{"compound": "Zn6Ti13O32", "space_group": "R3", "method": "hybrid DFT (HSE06)", "calculated band gap [eV]": 4.85}
{"compound": "Sr16AcBi7Sc7TaO48", "space_group": "P-1", "method": "hybrid DFT (HSE06)", "energy of formation [eV per atom]": -2.55}
{"compound": "La3WO6Cl3", "space_group": "P63/m", "method": "r2SCAN+rVV10", "shear modulus [GPa]": 56, "Young's modulus [GPa]": 142}
{"compound": "Ti2Mo3N6", "space_group": "P63/mcm", "method": "DFT (r2SCAN)", "bulk modulus [GPa]": 283}
{"compound": "BaAc2Te4", "space_group": "I-42d", "method": "r2SCAN+rVV10", "volume [Å³ per atom]": 36.6}
{"compound": "GaTeI", "space_group": "P21/c", "method": "DFT (r2SCAN)", "shear modulus [GPa]": 7, "Young's modulus [GPa]": 18}
{"compound": "Ba6Mg7F26", "space_group": "Immm", "method": "r2SCAN+rVV10", "energy of formation [eV per atom]": -4.06}
{"compound": "CsAl3Sb2Te2", "space_group": "I-4m2", "method": "r2SCAN+rVV10", "energy of formation [eV per atom]": -0.58}
{"compound": "CaZrP2", "space_group": "R-3m", "method": "DFT (r2SCAN)", "energy of formation [eV per atom]": -1.48}
{"compound": "CdZnSi2As4", "space_group": "I-4", "method": "hybrid DFT (HSE06)", "calculated band gap [eV]": 1.70}
{"compound": "Ho2MgGeO6", "space_group": "P21/c", "method": "hybrid DFT (HSE06)", "remark": "4f levels left out", "calculated least direct gap [eV]": 6.71}
{"compound": "SrN2", "space_group": "I4/mmm", "method": "r2SCAN+rVV10", "mean surface energy of the equilibrium shape [J/m²]": 0.64, "share of the equilibrium shape on its main form of face [%]": 72, "flatness of the equilibrium shape": 1, "elongation of the equilibrium shape": 1.28, "formation energy of a 5 nm particle [eV per atom]": -0.640}
{"compound": "SiAs2O5", "space_group": "P21", "method": "HSEsol", "volume [Å³ per atom]": 15.0}
{"compound": "CoGaAl2", "space_group": "P42/mnm", "method": "r2SCAN+rVV10", "volume [Å³ per atom]": 14.9}
{"compound": "YbAl2O4", "space_group": "P21", "method": "hybrid DFT (HSE06)", "net moment [μB per atom]": 0.00}
{"compound": "Sr2(O2)(OH)2", "space_group": "C2/m", "system": "(0 0 1) surface", "method": "DFT (r2SCAN)", "ionization potential [eV]": 3.72}
{"compound": "Y8Al3N6", "space_group": "P-3m1", "method": "DFT (r2SCAN)", "bulk modulus [GPa]": 126}
{"compound": "PaOF3", "space_group": "R-3c", "method": "r2SCAN+rVV10", "energy of formation [eV per atom]": -4.02}
{"compound": "Y3Bi5O12", "space_group": "I-43m", "method": "hybrid DFT (HSE06)", "calculated band gap [eV]": 3.89}
{"compound": "Ba8BiV15O40(SeO3)8", "space_group": "Pm", "method": "DFT (r2SCAN)", "energy of formation [eV per atom]": -2.26}
{"compound": "BeThO3", "space_group": "Pm-3m", "system": "(210) surface", "method": "DFT (r2SCAN)", "surface energy [J/m²]": 0.56}
{"compound": "Mn5FeCr6N12", "space_group": "P4/mmm", "method": "DFT (r2SCAN)", "energy of formation [eV per atom]": -0.66}
{"compound": "ZnNiF6", "space_group": "R-3", "method": "HSEsol", "energy of formation [eV per atom]": -1.93}
{"compound": "AcSn3", "space_group": "R-3m", "system": "(10-11) surface", "method": "DFT (r2SCAN)", "work function [eV]": 3.07}
{"compound": "CoRh2", "space_group": "Immm", "system": "interstitial H", "method": "DFT (r2SCAN)", "remark": "in a cell of 15 atoms", "binding energy of one added H atom [eV]": -0.14, "volume that one added H atom takes up [Å³]": 2.0}
{"compound": "Cs2MnSe2", "space_group": "P42/m", "method": "r2SCAN+rVV10", "volume [Å³ per atom]": 45.0, "observed": "Cs2MnSe2 (Ibam): volume 36.33 Å³/atom (diffraction)"}
{"compound": "B19 WIr", "space_group": "Pmma", "system": "(0 0 1) surface", "method": "DFT (r2SCAN)", "surface energy [J/m²]": 2.69}
{"compound": "HgCd2Se2S", "space_group": "Cmc21", "method": "r2SCAN+rVV10", "binding energy of a hydrogen-like donor [meV]": 6.7, "orbital radius of a hydrogen-like donor [Å]": 86.9, "static permittivity that screens a point charge": 12.4}
{"compound": "Li3CaYSiN4", "space_group": "C2/m", "method": "hybrid DFT (HSE06)", "calculated band gap [eV]": 2.70}
{"compound": "Pt6Cu3H", "space_group": "Pmmn", "method": "DFT (r2SCAN)", "net moment [μB per atom]": 0.00}
{"compound": "Tm2Te2Se", "space_group": "R-3m", "method": "DFT (r2SCAN)", "remark": "4f moments left out", "net moment [μB per atom]": 0.00}
{"compound": "Cs2MgIr8Al5Ge2", "space_group": "I4/mmm", "method": "r2SCAN+rVV10", "net moment [μB per atom]": 0.00}